Relaxed structures from a DFT study of Sr on Pb's site in PbSe (Fm-3m)

They can include metastable forms and reference structures, such as a clean host or a free molecule. Learned potentials proposed many of the starting structures, and made any amorphous part.

A periodic cell (Pb26Se27Sr), relaxed in r2SCAN+rVV10:
54
Lattice="9.2109 0 -9.2109 0 9.2109 -9.2109 9.2109 9.2109 0" pbc="T T T"
Se 12.278 12.284 -15.353
Se 9.201 9.208 -15.331
Pb 15.34 12.281 -15.347
Se 15.347 15.349 -15.347
Pb 9.211 3.081 -12.289
Se 9.216 6.132 -12.278
Pb 12.275 6.14 -12.285
Se 6.135 9.213 -12.29
Pb 9.193 9.21 -12.274
Se 12.299 9.212 -12.3
Se 9.214 12.293 -12.277
Pb 12.277 12.283 -12.284
Se 15.352 12.285 -12.278
Se 12.286 15.347 -12.287
Pb 15.347 15.352 -12.282
Pb 6.142 3.079 -9.206
Se 9.21 3.091 -9.21
Pb 12.282 3.081 -9.219
Se 6.149 6.129 -9.206
Pb 9.209 6.133 -9.223
Se 12.278 6.129 -9.214
Se 3.092 9.21 -9.222
Pb 6.149 9.211 -9.222
Se 9.212 9.211 -9.216
Pb 12.269 9.21 -9.198
Se 15.331 9.215 -9.2
Se 6.147 12.294 -9.207
Pb 9.215 12.288 -9.218
Se 12.279 12.291 -9.215
Pb 6.139 15.345 -9.205
Se 9.21 15.331 -9.211
Pb 12.28 15.341 -9.218
Pb 9.22 9.212 -6.158
Se 6.136 3.075 -6.136
Pb 9.197 3.077 -6.148
Se 3.069 6.139 -6.14
Pb 6.128 6.142 -6.137
Se 9.207 6.128 -6.146
Pb 12.268 6.139 -6.149
Pb 3.084 9.21 -6.131
Se 6.123 9.212 -6.124
Se 12.29 9.212 -6.136
Pb 15.342 9.211 -6.135
Se 9.207 12.295 -6.147
Pb 12.271 12.284 -6.145
Pb 9.198 15.342 -6.15
Se 3.075 3.077 -3.075
Pb 6.137 3.072 -3.069
Se 6.143 6.14 -3.066
Pb 9.209 6.129 -3.081
Pb 6.127 9.212 -3.088
Se 9.221 9.213 -3.094
Pb 12.283 9.212 -3.076
Sr 9.211 9.211 -0.003

A periodic cell (Pb26Se27Sr, charge +2), relaxed in r2SCAN+rVV10:
54
Lattice="9.2109 0 -9.2109 0 9.2109 -9.2109 9.2109 9.2109 0" pbc="T T T"
Se 8.566 9.214 -16.036
Pb 12.261 9.213 -15.3
Se 12.226 12.272 -15.34
Pb 15.279 12.353 -15.282
Se 15.276 15.351 -15.281
Se 9.207 6.156 -12.334
Pb 9.242 9.213 -12.307
Se 12.28 9.211 -12.271
Pb 15.296 9.208 -12.277
Se 9.208 12.271 -12.33
Pb 12.272 12.306 -12.273
Se 12.274 15.375 -12.274
Pb 6.136 6.089 -12.209
Pb 6.138 12.328 -12.205
Se 15.345 12.265 -12.222
Se 6.154 9.209 -12.05
Se 9.433 9.21 -9.44
Se 9.278 3.081 -9.278
Pb 9.277 6.068 -9.288
Pb 9.28 12.352 -9.284
Se 9.276 15.343 -9.279
Pb 3.15 6.078 -9.2
Se 12.327 6.154 -9.204
Se 3.328 9.209 -9.162
Pb 12.289 9.209 -9.245
Pb 3.151 12.342 -9.199
Se 12.332 12.265 -9.202
Pb 6.218 3.13 -9.14
Se 6.208 6.112 -9.142
Pb 6.238 9.21 -9.136
Se 6.207 12.313 -9.14
Pb 6.209 15.288 -9.146
Se 16.033 9.208 -8.57
Pb 9.139 3.137 -6.218
Se 9.139 6.112 -6.209
Pb 9.126 9.213 -6.242
Se 9.142 12.308 -6.208
Pb 9.135 15.29 -6.223
Se 6.067 3.073 -6.067
Pb 6.064 6.07 -6.073
Pb 12.2 6.097 -6.142
Se 3.009 6.156 -6.13
Se 12.037 9.215 -6.149
Pb 12.203 12.332 -6.138
Se 5.923 9.212 -5.932
Pb 14.974 9.211 -5.775
Se 9.168 9.215 -3.333
Pb 9.195 6.086 -3.16
Pb 9.198 12.34 -3.156
Se 3.065 3.048 -3.062
Pb 3.062 6.115 -3.062
Pb 12.299 9.212 -3.096
Se 6.133 6.152 -3.016
Sr 9.62 9.213 -0.417

A periodic cell (Pb63Se64Sr), relaxed in r2SCAN+rVV10:
128
Lattice="-12.2813 0 12.2813 0 12.2813 12.2813 -12.2813 12.2813 0" pbc="T T T"
Sr -0.001 -0.001 0
Pb -3.076 3.076 0
Pb -6.142 6.14 0
Pb -3.079 0 3.078
Se -3.073 3.071 3.072
Pb -0.002 3.076 3.075
Se -6.142 6.14 3.07
Pb -3.073 6.143 3.071
Se -9.212 9.209 3.071
Pb -6.142 9.211 3.07
Se -12.287 12.281 3.08
Pb -9.207 12.28 3.077
Pb -6.142 0 6.141
Se -6.142 3.07 6.141
Pb -3.071 3.071 6.143
Pb -12.283 6.141 6.14
Se -9.212 6.14 6.141
Pb -6.142 6.142 6.141
Se -3.071 6.14 6.141
Pb -0.001 6.139 6.14
Pb -15.353 9.21 6.143
Se -12.283 9.206 6.142
Pb -9.213 9.211 6.141
Se -6.142 9.212 6.141
Pb -3.072 9.211 6.139
Se -15.356 12.281 6.145
Pb -12.282 12.28 6.15
Se -9.207 12.281 6.143
Pb -6.142 12.281 6.141
Se -12.283 15.355 6.142
Pb -9.213 15.351 6.141
Pb -9.205 -0.001 9.204
Pb -12.283 3.077 9.204
Se -9.211 3.071 9.21
Pb -6.14 3.07 9.212
Pb -15.353 6.142 9.211
Se -12.282 6.143 9.212
Pb -9.212 6.143 9.21
Se -6.142 6.14 9.211
Pb -3.072 6.139 9.21
Pb -18.421 9.211 9.212
Se -15.352 9.212 9.212
Pb -12.282 9.212 9.212
Se -9.211 9.211 9.21
Pb -6.143 9.211 9.211
Se -3.072 9.21 9.21
Pb -0.002 9.203 9.204
Se -18.419 12.281 9.208
Pb -15.353 12.281 9.213
Se -12.283 12.281 9.216
Pb -9.214 12.281 9.212
Se -6.144 12.281 9.206
Pb -3.078 12.281 9.205
Se -15.352 15.35 9.211
Pb -12.282 15.349 9.212
Se -9.211 15.351 9.21
Pb -6.143 15.351 9.212
Se -12.282 18.419 9.212
Pb -9.211 18.419 9.21
Se -12.283 3.082 12.282
Pb -9.207 3.077 12.281
Se -15.352 6.143 12.282
Pb -12.283 6.15 12.28
Se -9.214 6.143 12.281
Pb -6.142 6.141 12.281
Se -18.421 9.206 12.281
Pb -15.351 9.212 12.282
Se -12.283 9.211 12.281
Pb -9.215 9.212 12.28
Se -6.144 9.207 12.282
Pb -3.077 9.204 12.281
Se -21.483 12.281 12.277
Pb -18.413 12.281 12.281
Se -15.347 12.281 12.282
Pb -12.282 12.281 12.281
Se -9.217 12.281 12.282
Pb -6.151 12.281 12.281
Se -3.081 12.281 12.287
Pb -15.35 15.35 12.283
Pb -9.214 15.349 12.28
Se -18.421 15.355 12.281
Se -12.283 15.351 12.281
Se -6.144 15.356 12.282
Se -15.351 18.419 12.282
Pb -12.283 18.411 12.28
Se -9.214 18.419 12.281
Se -12.283 21.478 12.281
Pb -9.207 21.485 12.281
Se -12.283 6.143 15.35
Pb -12.284 9.212 15.348
Se -12.282 12.28 15.346
Pb -12.284 15.349 15.348
Se -12.283 18.419 15.35
Pb -9.213 6.141 15.352
Se -15.354 9.211 15.352
Se -9.213 9.212 15.351
Pb -6.146 9.21 15.351
Se -18.421 12.281 15.357
Pb -15.351 12.281 15.35
Pb -9.214 12.281 15.351
Se -6.146 12.281 15.355
Se -21.493 15.352 15.352
Pb -18.423 15.351 15.352
Se -15.354 15.351 15.352
Se -9.213 15.35 15.351
Pb -6.145 15.352 15.351
Se -18.423 18.422 15.351
Pb -15.354 18.419 15.352
Pb -9.213 18.42 15.351
Se -15.355 21.491 15.353
Pb -12.283 21.485 15.355
Se -12.282 9.206 18.419
Pb -9.213 9.211 18.42
Se -15.358 12.281 18.42
Pb -12.283 12.281 18.411
Se -9.209 12.281 18.418
Se -18.423 15.35 18.422
Pb -15.353 15.351 18.421
Se -12.282 15.356 18.419
Pb -9.213 15.351 18.42
Se -21.494 18.422 18.422
Pb -18.423 18.42 18.422
Se -15.352 18.422 18.422
Se -18.423 21.492 18.422
Se -12.277 12.28 21.481
Se -15.353 15.352 21.491
Se -18.423 18.422 21.493
Se -21.492 21.49 21.491

A periodic cell (Pb26Se27Sr), relaxed in HSE06:
54
Lattice="9.2109 0 -9.2109 0 9.2109 -9.2109 9.2109 9.2109 0" pbc="T T T"
Se 12.279 12.284 -15.357
Pb 15.34 12.281 -15.35
Se 9.202 9.212 -15.35
Pb 12.29 9.212 -15.335
Se 15.349 15.348 -15.346
Pb 9.208 3.076 -12.285
Se 9.213 6.132 -12.277
Se 6.14 9.212 -12.28
Pb 9.199 9.21 -12.285
Se 12.296 9.212 -12.295
Pb 15.333 9.211 -12.294
Se 9.213 12.293 -12.278
Pb 12.281 12.277 -12.29
Se 15.357 12.285 -12.281
Se 12.285 15.347 -12.281
Pb 15.342 15.347 -12.283
Pb 6.144 3.079 -9.21
Se 9.214 3.075 -9.212
Pb 12.279 3.078 -9.216
Se 6.142 6.137 -9.208
Pb 9.202 6.125 -9.219
Se 12.278 6.132 -9.211
Se 3.078 9.209 -9.221
Pb 6.141 9.212 -9.223
Se 9.211 9.211 -9.21
Pb 12.281 9.213 -9.204
Se 15.346 9.211 -9.202
Se 6.143 12.289 -9.208
Pb 9.208 12.297 -9.216
Se 12.276 12.291 -9.211
Pb 6.144 15.343 -9.211
Se 9.215 15.348 -9.211
Pb 12.275 15.343 -9.219
Pb 9.201 3.079 -6.15
Pb 9.2 15.344 -6.153
Se 6.138 3.076 -6.135
Se 3.069 6.139 -6.147
Pb 6.13 6.142 -6.139
Se 9.21 6.133 -6.143
Pb 12.272 6.135 -6.143
Se 6.127 9.212 -6.127
Pb 9.219 9.21 -6.144
Se 12.279 9.211 -6.143
Pb 15.345 9.212 -6.14
Se 9.21 12.287 -6.143
Pb 12.275 12.286 -6.143
Se 3.072 3.076 -3.073
Pb 6.136 3.077 -3.069
Pb 3.07 6.147 -3.08
Se 6.147 6.14 -3.068
Pb 9.207 6.134 -3.077
Se 9.22 9.213 -3.08
Pb 12.279 9.21 -3.076
Sr 9.21 9.211 -0.004

A periodic cell (Pb26Se27Sr, charge +2), relaxed in HSE06:
54
Lattice="9.2109 0 -9.2109 0 9.2109 -9.2109 9.2109 9.2109 0" pbc="T T T"
Se 8.544 9.214 -16.053
Pb 12.307 9.213 -15.3
Se 12.223 12.272 -15.343
Pb 15.274 12.364 -15.277
Se 15.275 15.354 -15.276
Se 9.204 6.154 -12.335
Pb 9.249 9.212 -12.264
Se 12.278 9.211 -12.273
Pb 15.293 9.21 -12.317
Se 9.206 12.271 -12.331
Pb 12.272 12.313 -12.275
Se 12.274 15.382 -12.274
Pb 6.134 6.083 -12.211
Pb 6.136 12.335 -12.209
Se 15.347 12.267 -12.218
Se 6.136 9.208 -12.054
Se 9.416 9.211 -9.423
Se 9.277 3.091 -9.277
Pb 9.28 6.059 -9.294
Pb 12.255 9.21 -9.254
Pb 9.285 12.362 -9.289
Se 9.278 15.332 -9.277
Pb 3.143 6.071 -9.203
Se 12.33 6.152 -9.204
Se 3.329 9.208 -9.168
Pb 6.215 9.21 -9.155
Pb 3.144 12.347 -9.201
Se 12.334 12.269 -9.202
Pb 6.228 3.151 -9.132
Se 6.207 6.114 -9.143
Se 6.206 12.312 -9.141
Pb 6.22 15.267 -9.138
Se 16.05 9.209 -8.55
Pb 9.131 3.157 -6.228
Se 9.141 6.112 -6.208
Pb 9.145 9.212 -6.221
Se 9.143 12.309 -6.209
Pb 9.125 15.27 -6.235
Se 6.066 3.069 -6.065
Pb 6.06 6.059 -6.07
Pb 12.204 6.088 -6.141
Se 3.006 6.155 -6.132
Se 12.045 9.215 -6.13
Pb 12.206 12.339 -6.138
Se 5.941 9.212 -5.949
Pb 14.983 9.211 -5.782
Se 9.173 9.215 -3.333
Pb 9.197 6.077 -3.154
Pb 9.2 12.349 -3.151
Se 3.065 3.041 -3.061
Pb 3.061 6.108 -3.064
Pb 12.303 9.212 -3.099
Se 6.135 6.152 -3.013
Sr 9.616 9.212 -0.409

A periodic cell (Pb26Se27Sr), relaxed in DD-RSH-CAM:
54
Lattice="9.2109 0 -9.2109 0 9.2109 -9.2109 9.2109 9.2109 0" pbc="T T T"
Se 9.202 9.212 -15.359
Se 12.278 12.284 -15.357
Pb 15.34 12.281 -15.35
Pb 12.288 9.212 -15.337
Se 15.349 15.347 -15.345
Pb 9.208 3.075 -12.284
Se 9.212 6.13 -12.277
Se 6.139 9.212 -12.282
Pb 9.2 9.21 -12.288
Se 12.297 9.212 -12.296
Pb 15.335 9.211 -12.293
Se 9.213 12.295 -12.279
Pb 12.281 12.277 -12.289
Se 15.357 12.285 -12.281
Se 12.285 15.347 -12.282
Pb 15.343 15.347 -12.282
Pb 6.145 3.077 -9.21
Se 9.214 3.066 -9.212
Pb 12.278 3.076 -9.217
Se 6.142 6.135 -9.208
Pb 9.202 6.122 -9.219
Se 12.279 6.13 -9.211
Se 3.069 9.209 -9.221
Pb 6.138 9.212 -9.223
Se 9.211 9.211 -9.21
Pb 12.284 9.213 -9.205
Se 15.355 9.211 -9.202
Se 6.143 12.291 -9.208
Pb 9.208 12.3 -9.216
Se 12.276 12.292 -9.211
Pb 6.145 15.345 -9.211
Pb 12.275 15.344 -9.219
Se 9.215 15.357 -9.211
Pb 9.201 3.077 -6.151
Pb 9.2 15.345 -6.154
Se 6.138 3.077 -6.135
Se 3.069 6.138 -6.147
Pb 6.13 6.142 -6.139
Se 9.21 6.131 -6.143
Pb 12.272 6.135 -6.143
Se 6.126 9.212 -6.126
Pb 9.219 9.21 -6.141
Se 12.28 9.211 -6.141
Pb 15.346 9.212 -6.141
Se 9.21 12.289 -6.143
Pb 12.275 12.286 -6.143
Se 3.072 3.076 -3.073
Pb 6.136 3.077 -3.069
Pb 3.07 6.147 -3.08
Se 6.147 6.14 -3.068
Pb 9.208 6.135 -3.075
Se 9.22 9.214 -3.071
Pb 12.278 9.21 -3.075
Sr 9.211 9.211 -0.004

A periodic cell (Pb26Se27Sr, charge +2), relaxed in DD-RSH-CAM:
54
Lattice="9.2109 0 -9.2109 0 9.2109 -9.2109 9.2109 9.2109 0" pbc="T T T"
Se 8.553 9.215 -16.053
Pb 12.282 9.213 -15.298
Se 12.222 12.271 -15.343
Pb 15.277 12.358 -15.279
Se 15.276 15.356 -15.278
Se 9.203 6.155 -12.338
Pb 9.249 9.212 -12.287
Se 12.278 9.211 -12.274
Pb 15.291 9.209 -12.294
Se 9.205 12.271 -12.333
Pb 12.273 12.313 -12.275
Se 12.275 15.384 -12.274
Pb 6.134 6.086 -12.213
Pb 6.137 12.331 -12.21
Se 15.347 12.266 -12.216
Se 6.14 9.208 -12.047
Se 9.421 9.212 -9.43
Se 9.277 3.083 -9.276
Pb 9.277 6.063 -9.292
Pb 12.276 9.21 -9.253
Pb 9.283 12.359 -9.287
Se 9.277 15.34 -9.277
Pb 3.139 6.075 -9.203
Se 12.331 6.152 -9.203
Se 3.335 9.207 -9.163
Pb 3.14 12.343 -9.201
Se 12.336 12.268 -9.201
Pb 6.228 3.137 -9.133
Se 6.204 6.112 -9.146
Pb 6.232 9.21 -9.139
Se 6.204 12.314 -9.144
Pb 6.22 15.282 -9.139
Se 16.051 9.208 -8.558
Pb 9.132 3.143 -6.227
Se 9.143 6.11 -6.206
Pb 9.127 9.212 -6.239
Se 9.146 12.31 -6.207
Pb 9.126 15.284 -6.234
Se 6.067 3.068 -6.066
Pb 6.061 6.064 -6.072
Pb 12.205 6.091 -6.141
Se 3.004 6.157 -6.133
Se 12.036 9.215 -6.132
Pb 12.208 12.336 -6.138
Se 5.93 9.212 -5.941
Pb 14.984 9.211 -5.783
Se 9.169 9.216 -3.339
Se 3.065 3.038 -3.061
Pb 3.061 6.109 -3.064
Pb 9.197 6.081 -3.149
Pb 12.302 9.211 -3.096
Pb 9.2 12.346 -3.147
Se 6.135 6.152 -3.012
Sr 9.621 9.211 -0.414
